Simulation summary

crystal; symmetry; theory; electrical resistivity at 300 K [uOhm cm]; lab value
tetragonal OSc2Y2; No. 123; r2SCAN meta-GGA; 59.0; -
monoclinic CaNSr; No. 12; r2SCAN meta-GGA; 9.9; -
BaPtGe; P213; PBEsol with spin–orbit coupling; 45.0; -
hP12-B2W; -; PBEsol with spin–orbit coupling; 12.0; resistivity 23.49 μΩ cm (polycrystal, 295 K, four-point probe)
cubic Mg3Ru2; No. 213; r2SCAN meta-GGA; 63.0; -
orthorhombic CaLaPt2; No. 38; r2SCAN meta-GGA; 19.0; -
orthorhombic DyGaPd; No. 62; r2SCAN meta-GGA; 44.0; -
tetragonal Ge2LaRh2; No. 139; r2SCAN meta-GGA; 22.0; -
ThCr2Si2-type As2Rh2Sr; -; r2SCAN meta-GGA; 51.0; -
tetragonal Au4Mg2YZr; No. 123; PBEsol with spin–orbit coupling; 38.0; -
NdTl3; Pm-3m; r2SCAN meta-GGA; 19.0; -
1T-RhTe2; -; PBEsol with spin–orbit coupling; 27.0; -
TaRu7; P-6m2; r2SCAN meta-GGA; 24.0; -
ZrAl3-type InPd3; -; r2SCAN meta-GGA; 8.6; -
hexagonal Ga2Y; No. 191; r2SCAN meta-GGA; 28.0; Ga2Y (P6/mmm): resistivity 48 μΩ cm (film, 295 K, four-probe)
tetragonal Co4Pt5; No. 139; DFT (PBEsol); 7.6; -